LAK predicts that InAl₄P₄As in No. 160 has a calculated VBM–CBM gap of 1.96 eV.

DFT-PBEsol gives BePb₃S₂Te₂ in No. 160 a ΔH_f of -0.27 eV/atom.

DFT-r2SCAN gives Ag₃ZrF₇ (silver zirconium fluoride) in No. 8 (on the lattice of Ag3TiF7) a lowest ω_opt(Γ) (< 0 if imaginary) of 35.66 1/cm, an average high-frequency dielectric constant of 3.104 and a directionally averaged long-wavelength refractive index of 1.762.

DFT-PBEsol gives intermetallic Ca₂RuZn₃ in No. 166 a lowest ω_opt(Γ) (< 0 if imaginary) of 117.2 1/cm, an e-ph resistivity at 300 K (I ∥ ab) of 43.85 μΩ cm, a ρ_c (phonon-limited, 300 K) of 30.44 μΩ cm, an EPC constant λ of 0.375 and a mean free path l_e of conduction electrons at 300 K of 6.093 nm.

HSE06+D3(BJ) predicts that C₂Cl₄S₂ in No. 14 has a volume per atom of 22.1 Å³ per atom.

Stillinger-Weber (force field) predicts that HgZn₃Te₂S₂ in No. 8 has a bulk modulus of 75 GPa.

WC gives AgNiP (silver nickel phosphide) in No. 187 a calculated VBM–CBM gap of 0.00 eV.

When TaNi2Ga (Fm-3m) is measured, a = 5.933 Å (Cu2MnAl type). DFT-PBEsol predicts that intermetallic TaNi₂Ga in No. 225 has an a-axis length of 5.905 Å, a mass per unit volume of 11.87 g/cm^3 and a mean nearest-neighbour distance of 2.557 Å.

SOGGA predicts that intermetallic SrIrPdGa₂ in No. 119 has a ΔH_f of -0.59 eV/atom.

MS2 gives VNiAs in P-62m (remark: doubtful: the average over energy may be far from the value at the Fermi level itself, and can even change the other way) a D(E) averaged from about 0.2 eV below to about 0.2 eV above E_F of 0.808 states/eV per atom.

MS1 predicts that Cd2AlNO2 in Cmc21 has an electron band mass of 0.26 m_e.

DFT-HSE06 predicts that HfTa4 in C2/m has a ΔH_f of 0.09 eV/atom.

HSE06+D3 gives Cu₂TeBr₆ in No. 148 (+2.4% uniaxial strain along [1-100], other dimensions held) a calculated E_g^dir of 2.573 eV, an energy difference ΔE with respect to the unstrained lattice of 1.793 meV atom⁻¹ and a uniaxial stress (tension positive) of 0.624 GPa.

PET-OMAD-S (machine-learned potential) gives intermetallic MgAu₂Al in No. 8 a volume per atom of 16.7 Å³ per atom.

PET-MAD-S 1.6 (machine-learned potential) predicts that Nb₄GaC₂P in No. 187 has a bulk modulus of 189 GPa.

When unstrained BaRuO3 (R-3m) is measured, the volume is 13.78 Å³/atom (diffraction). SOGGA11 gives 9R-BaRuO₃ (+0.8% uniaxial strain along [0001]) a volume per atom of 14.5 Å³ per atom.

r²SCAN+D3(BJ)-ATM predicts that Ba2CdB2O6 in C2/m has a ΔH_f of -2.73 eV/atom.

PET-OMAD-S (machine-learned potential) predicts that Ga₂PN in No. 115 has a volume per atom of 15.4 Å³ per atom.

DFT-HSE06 predicts that Te₃SeO₈ in No. 5 (at 4 GPa) has a calculated E_g^dir of 4.345 eV.

MACE-MPA-0 (machine-learned potential) predicts that SrCaSn₃O₈ (strontium calcium tin oxide) in No. 8 has a bulk modulus of 102 GPa.

DFT (LDA) gives Hf2GaC in R-3m (-1.5% uniaxial strain along [11-20]) a D(E) averaged from about 0.2 eV below to about 0.2 eV above E_F of 0.290 states/eV per atom and a mean carrier speed at the Fermi energy of 6.115 10⁵ m/s.

DFT-HSE06 gives Rb₄HCl₂Br in No. 10 (+1% uniaxial strain along [100]) a distance from Cl to its farthest first-shell neighbor of 3.409 Å and a strain averaged over the two transverse directions of -0.291 %.

DFT-HSE06 gives B₄N₂PAs in No. 156 a G_H of 174.6 GPa, a VRH-averaged elastic modulus E of 413.6 GPa, a stiffness matrix element C11 of 431.6 GPa, a stiffness matrix element C12 of 115.7 GPa, a stiffness matrix element C13 of 57.39 GPa and a stiffness matrix element C33 of 658.9 GPa.

DFT-HSE06 predicts that Cd2SnTe2Se2 in P2 (at 6 GPa) has a calculated VBM–CBM gap of 0.90 eV.